GGA-PBE run on ZrGeSi4N8 (space group Pm, #6) (remark: doubtful: it includes the strain energy of another functional's geometry) finished: ΔEf = -0.87 eV atom⁻¹
PW91 run on Hf3CoRu2B3 (space group Amm2, #38) (remark: doubtful: it includes the strain energy of another functional's geometry) finished: ΔEf = -0.68 eV atom⁻¹
PBE+D3(BJ) run on Cs2SiAsP (space group Ima2, #46) finished: calculated width of the largest electronic gap close to EF = 1.233 eV, calculated electronic gap between occupied and empty levels = 1.233 eV
r²SCAN run on zinc-blende ZnSe(110) surface, 16.2 Å thick finished: calculated band gap = 2.05 eV; vs experimental value: bulk ZnSe (F-43m): band gap 2.58 eV (298 K, direct)
PBEsol+D3(BJ) run on SiO2 (silicon(IV) oxide) (space group Cc, #9), (010)-oriented surface, 4.3 Å thick finished: calculated band gap = 5.98 eV; vs experimental value: bulk SiO2 (amorphous, fused silica): band gap 9.0 eV (298 K)
GGA-PBE run on Fe2NiO3(001) surface (space group I4/mmm, #139), 19.5 Å thick (remark: doubtful) finished: mean nearest-neighbor separation = 2.091 Å, extent of the slab's atomic coordinates along the surface normal = 17.71 Å, shortest interatomic distance d_min = 2.014 Å
HSE06@PBE run on hexagonal gallium monophosphide(10-10) surface, 9.9 Å thick finished: calculated lowest direct bandgap = 2.228 eV; vs experimental value: GaP (P63mc): band gap 2.19 eV (nanostructure, film, 10 K, photoluminescence excitation)
GGA-PBE run on CSi4 (space group C2/m), (110) surface, 4.8 Å film (remark: doubtful) finished: N(E) within ~0.2 eV of EF = 0.185 states/eV per atom
DFT-LDA run on Sb2Se3 (diantimony triselenide), arsenic substituting for selenium (site 2 of 3) in a sheet, 8.33% As-doped finished: workfunction = 5.00 eV
LDA (VWN) run on HfVS4 (space group P2/m, #10), 2D sheet, 2-layer finished: N(E) within ~0.2 eV of EF = 0.555 states/eV per atom, spin polarization ratio near the Fermi energy = 63.44 %, highest spin magnetic moment among all atomic sites = 0.829 Bohr magnetons
GGA-PBE run on LaRhSi3(100) surface (space group I4mm, #107), 8.5 Å thick finished: workfunction = 3.96 eV
GGA-PBEsol run on α-moly disilicide(001) surface, 11.7 Å thick finished: workfunction = 4.47 eV; vs experimental value: MoSi2 (I4/mmm): work function 4.73 eV
GGA-PBEsol run on Ga3N2P (space group P3m1), Ge substituting for Ga (site 3 of 6), 1 in 18 finished: N(E) within ~0.4 eV of EF = 0.114 states/eV per atom
r²SCAN run on SrS (strontium monosulfide), (001) slab, thickness ≈ 9 Å, Pb substituted for the outermost Sr finished: ionization energy = 4.59 eV
GGA-PBE run on wurtzite cadmium(II) telluride(10-10) surface (space group P6_3mc, #186), 7.9 Å thick finished: ionization energy = 5.18 eV; vs experimental value: CdTe (F-43m): ionisation energy 5.9 eV (sum of gap and electron affinity)
PET-OMat-S (machine-learned potential) run on CuTaO3 (space group R-3c) finished: atomic volume = 11.3 A^3/atom
MACE-MPA-0+D3(BJ) (machine-learned potential) run on 2H-stannic sulfide (space group P-3m1, #164), antimony substituting for tin, 1 out of 9 finished: substitution energy = 0.94 eV
GGA-PBE run on Si4GeSn3 (space group P2) finished: N(E) within ~0.4 eV of EF = 0.071 states/eV per atom
GGA-PBEsol run on PtNiSi2(100) surface (space group Pmn2_1, #31), 3.5 Å thick finished: mean nearest-neighbor separation = 2.235 Å, extent of the slab's atomic coordinates along the surface normal = 1.768 Å, shortest interatomic distance d_min = 2.189 Å
r²SCAN run on YAlO3 (yttrium monoaluminate) (space group R32, #155), titanium substituting for yttrium, 12.5% Ti-doped finished: a-axis length = 5.299 Å, lattice parameter c = 13.73 Å, average distance from the dopant site to its 6 nearest neighbors = 2.077 Å, per-atom volume change ΔV/V0 = -2.057 %
GGA-PBEsol run on Pd (palladium) (space group Fm-3m, #225), substitutional cobalt dopant, 1 out of 27 (remark: doubtful) finished: net spin magnetisation per cell = 7.433 Bohr magnetons
PET-MAD-S 1.6 (machine-learned potential) run on TiNbSi4 (space group Amm2, #38) finished: K0 = 140 GPa
GGA-PBE run on Ca6PBiCl6 (space group P4/mmm, #123), neutral phosphorus antisite on the chlorine site (site 3 of 3), 28-atom simulation cell (remark: doubtful: the moment doesn't fit the electron count, so bands are partly filled on this k-mesh) finished: net spin magnetisation per cell = 1.511 Bohr magnetons, highest spin magnetic moment among all atomic sites = 0.498 Bohr magnetons
PBE+D3(BJ) run on Sb2SSeTe (space group R3m, #160), 2D sheet, 1L finished: cleaving energy = 0.46 J m-2